Simulation summary

Al$_{4}$CuGa$_{7}$Ti$_{4}$ (Immm) by r²SCAN => magnetization M 0.00 μ_B/atom
AlCsO$_{4}$Te (Pna2$_{1}$), (120) surface plane by r²SCAN (remark: perhaps lowered by a distortion) => γ$_{surf}$ 0.58 J/m2
Cs$_{2}$Se$_{4}$SnZn (C2/c) by r²SCAN+rVV10 => magnetization M 0.00 μ_B/atom
TiV3Ni12 (P4/mmm) by r²SCAN => rms electron velocity at the Fermi level 3.15 10⁵ m/s, plasma energy along the a direction 3.54 eV, b-axis plasma frequency 3.54 eV, c-axis plasma energy ħω_p 3.85 eV
CaTb2S4 (I-42d), (213) surface by r²SCAN (remark: perhaps lowered by a distortion) => γ$_{surf}$ 0.80 J/m2
BeS$_{2}$Zn (Pna2$_{1}$) by a fit to the RPA's screening (on r²SCAN's bands) => screening parameter 1.31 Å⁻¹
Mg$_{13}$Ni$_{4}$O$_{18}$Tc (P4/nmm) by r²SCAN+U => density 4.62 g/cm^3, formation energy with respect to competing phases 79 meV atom⁻¹
As$_{3}$S$_{4}$SbW$_{2}$ (Pc) by HSE06+D3 => average volume per atom 19.6 Å^3/atom
K$_{2}$MoO$_{4}$ (dipotassium molybdate) (C2/m) by r²SCAN+rVV10 => shear elastic modulus 11 GPa, elastic modulus 31 GPa
CNTi$_{2}$ (R$\bar{3}$m) by PBEsol => average volume per atom 9.6 Å^3/atom
ordered Mg$_{0.5}$Zn$_{0.5}$GaAlTeSe$_{3}$ (P$\bar{3}$m1) by r²SCAN+rVV10 => average volume per atom 25.4 Å^3/atom
KF (potassium fluoride) (Fm$\bar{3}$m) by r²SCAN, quasi-harmonic to first order => r²SCAN orientation-averaged coefficient of linear thermal expansion at room temperature 31.0 ppm/°C, r2SCAN-calculated mean Grüneisen constant at room temperature 1.52, isochoric temperature derivative of pressure at room temperature from r2SCAN 3.12 MPa/K; vs experimental value: linear thermal expansion coefficient = 31.4 10⁻⁶/K (300 K), Grüneisen parameter = 1.52 (295 K, quoted experimental value)
ordered Ga$_{0.75}$Al$_{0.25}$N (Cmc2$_{1}$), substitutional C on the N site ($\mathrm{C_{N}}$) by the study of a defect (r²SCAN+rVV10, against HSE06's band edges) => defect formation energy at mid-gap under the most favorable growth conditions 1.92 eV
Nb$_{5}$O$_{30}$V$_{7}$ (Pm) by r²SCAN+rVV10 => E$_{f}$ -2.65 eV atom⁻¹
CrGa$_{2}$La$_{3}$O$_{9}$ (P2$_{1}$2$_{1}$2$_{1}$) by r²SCAN => average volume per atom 11.8 Å^3/atom
Ga$_{8}$Pd$_{3}$Tb$_{3}$ (Cmcm), (100) surface plane by r²SCAN => WF 4.11 eV
Ba$_{5}$Br$_{2}$NbO$_{9}$Sc$_{2}$ (P4mm) by r²SCAN => average volume per atom 18.2 Å^3/atom
CdHg$_{2}$SeTe$_{2}$ (Cmc2$_{1}$), Ag interstitial ($\mathrm{Ag_{i}}$) by r²SCAN+rVV10 => binding energy (BE) of one additional Ag atom -1.25 eV, volume occupied by a single inserted Ag atom 23.5 Å³, M$_{tot}$(host cell + one Ag atom) − M$_{tot}$(host cell) 0.00 μB
Ag$_{7}$Ga$_{6}$Te$_{13}$ (C2), (001) surface plane, slab: large by r²SCAN => COOH adsorption energy (r2SCAN) -0.91 eV, HCOO adsorption energy (r2SCAN) -0.75 eV, adsorption energy of COOH relative to that of HCOO at the r²SCAN level -0.17 eV
Ba$_{6}$Bi$_{2}$Ni (Amm2), (010) surface plane by r²SCAN => IP 2.15 eV
F$_{7}$GaPb (P2$_{1}$), (100) surface plane, atoms: as cut by band alignment in G0W0 (on r²SCAN's bands) => G0W0 ionization potential 11.56 eV, electron affinity χ at the G_0W_0 level 6.77 eV
Mo$_{3}$O$_{12}$Tl$_{2}$Zn$_{2}$ (P2$_{1}$3) by r²SCAN => average volume per atom 16.3 Å^3/atom
Al$_{3}$O$_{6}$V (P2$_{1}$/m), (001) surface plane, alternative termination by r²SCAN+U => γ$_{surf}$ 0.88 J/m2
AgHg$_{2}$InS$_{4}$ (I$\bar{4}$2m) by r²SCAN+rVV10 => calculated bandgap 0.22 eV